Calculated properties

RbGaTe2 (I4/mcm) by r2SCAN+rVV10 => modulus of rigidity 14 GPa, Young's modulus E 35 GPa
Ag8In8AsTe15 (C2) by HSEsol => mass per unit volume 6.06 g/cm³, energy relative to the most stable decomposition products 32 meV atom⁻¹
W2Ta5 (10-14) (#166) by r2SCAN+rVV10 => surface energy γ 3.48 J/m2
ordered ScTe0.5Se0.5 (#166) by DFT (r2SCAN) => volume per atom 22.9 Å3/atom
Hf2AcN3 (#71) by DFT (r2SCAN) => modulus of rigidity 108 GPa, Young's modulus E 273 GPa
PtNiSi (#216) by DFT (r2SCAN) => volume per atom 13.8 Å3/atom
BaGa2GeS6 (P1), pH: 7 by a Pourbaix diagram (r2SCAN+rVV10, with tabulated energies of ions and oxides) => Gibbs free energy relative to the stable Pourbaix phases at 1.23 V and pH 7 5.06 eV per atom, fraction of non-O, non-H atoms dissolved or released as gas at pH 7 and 1.23 V 80 %, Pilling–Bedworth ratio for the O-containing solids formed at pH 7 and 1.23 V 0.2
AlTi2N MAX phase by DFT (r2SCAN) => E_surf for the lowest-energy termination of the most easily formed face 1.87 J/m2, electron work function for the energetically most favorable surface orientation and termination 3.95 eV
rubidium tetrafluoroaluminate (#127) by r2SCAN+rVV10 => magnetic moment per atom 0.00 Bohr magnetons per atom
BeCdSi2As4 (I-4), Rh on Si's site by r2SCAN, against HSE06's band edges => donor depth below E_c 1.33 eV, acceptor ionization energy 0.92 eV, ionisation energy of the defect's deepest level with respect to the closer band edge 0.87 eV
CaAl2Se2S2 (Cccm) by r2SCAN+U, at the ground state's structure => Ce(III) 5d level depth below E_C (est.) 1.59 eV
In2MgGeN4 (#121) by G0W0 with spin-orbit coupling => calculated band gap 2.09 eV
CdCa2P2 (#36) by DFT (r2SCAN) => formation energy per atom -1.09 eV per atom
Sr2Sc2B4O11 (#2) by DFT (r2SCAN) => formation energy per atom -3.17 eV per atom
Zn8Cu4Sr (#139) by DFT (r2SCAN) => formation energy per atom -0.14 eV per atom
InCdAgS3 (#8) by hybrid DFT (HSE06) => calculated direct gap E_g^dir 1.25 eV, calculated fundamental gap including spin–orbit effects 1.25 eV